Simulation summary

Crystal  Symmetry  Functional  Calculated electronic band gap [eV]  observed
beta-lead phosphate  -  DD-r2SCANH with spin-orbit coupling  5.00  -
uranium trioxide (UO₃)  P6/mmm  r2SCAN meta-GGA  1.81  UO3 (Pm-3m): band gap = 2.17 eV (experimental value quoted from Idriss)